formula, symmetry, case, theory, remark, bulk modulus [GPa], measured
B20 AlPt, "P2₁3, cubic", -, r2SCAN, -, 206, -
YCd4SbO4, P4/mmm, on the lattice of YCd4AsO4, SevenNet-l3i5 (machine-learned potential), -, 100, -
Al₂CoFe, "Fm-3m, cubic", -, EAM (force field), -, 122, -
rock-salt YSb, Fm-3m, on the lattice of YBi, PBE, -, 48, YSb (Fm-3m): bulk modulus = 58 GPa (synchrotron powder X-ray diffraction under pressure)
wurtzite HgSe, P63mc, -, PBEsol, -, 51, HgSe (F-43m): bulk modulus = 48.3 GPa
Hf3Zr5Si8, Pm, -, PET-MAD-S 1.6 (machine-learned potential), -, 132, -
cubic BaZrO3, Pm-3m, started as Amm2, PBE, -, 148, -
W3ZrSe8, P-6m2, -, PBE+D3(BJ), -, 51, -
argutite (GeO₂), -, -, LDA, -, 260, "bulk modulus = 257.6 GPa (rutile structure, 298 K, adiabatic)"
C₂SiTi₄Zn, "P-6m2, hexagonal", -, PET-OMat-S (machine-learned potential), -, 136, -
Ge₂SbScTe₅, "P3m1, trigonal", -, rVV10, -, 42, -
C5Si9, R3m, -, MACE-MPA-0 (machine-learned potential), -, 145, -
O₄SiSn, "C222₁, orthorhombic", -, SevenNet-l3i5 (machine-learned potential), -, 8, -
B₂NP, "P-6m2, hexagonal", -, GFN1-xTB (tight binding), doubtful: it relaxed to a cell whose proportions differ from the given one's by over 8%, 108, -
C₂SiZr, "P6₃mc, hexagonal", -, PET-MAD-S 1.6+D3(BJ) (machine-learned potential), -, 161, -
AlInO₃, "R3m, rhombohedral", -, PBE, -, 182, -
MoS₄W, "P-6m2, hexagonal", -, rev-vdW-DF2, -, 59, -
open-framework Si (Si24), -, -, LDA, -, 82, "bulk modulus = 91 GPa (powder, synchrotron X-ray diffraction in a diamond anvil cell)"
AlGa₃Hf₄, "Pmmm, orthorhombic", -, MACE-MPA-0 (machine-learned potential), -, 109, -
Rb2PtCl4, P4/mmm, -, PBEsol, -, 13, -
Al₂Cu₃S₆, "R3, rhombohedral", -, SevenNet-l3i5 (machine-learned potential), -, 46, -
HfN₅Ti₄, "C2/m, monoclinic", -, SevenNet-l3i5 (machine-learned potential), -, 282, -
Al₂GaN₃, "P3m1, trigonal", -, PBEsol, -, 197, -
CoNi₂PtSi₄, "Pm, monoclinic", -, GFN1-xTB (tight binding), doubtful: it relaxed to a cell whose proportions differ from the given one's by over 8%, 124, -
B₂O₇PbSc₂, "R32, rhombohedral", -, MACE-MPA-0 (machine-learned potential), -, 71, -
Al₅Ti, "P-3m1, trigonal", -, PET-MAD-S 1.6 (machine-learned potential), -, 88, -
zinc-blende SiGe, F-43m, -, PBEsol, -, 81, -
GaAlAs2, P4/mmm, -, PET-OMat-S (machine-learned potential), -, 76, -
CdPb₃Te₄, "R-3m, rhombohedral", -, GFN1-xTB (tight binding), -, 77, -
GaRu2Al, Fm-3m, -, r2SCAN, -, 225, -
As₂SeTe₂, "R-3m, rhombohedral", -, PET-OMat-S+D3(BJ) (machine-learned potential), -, 45, -
antifluorite Ir₂P, -, -, MACE-MPA-0 (machine-learned potential), -, 284, "bulk modulus = 306 GPa (cubic anti-fluorite (CaF2-type), 300 K, synchrotron powder XRD in diamond anvil cell)"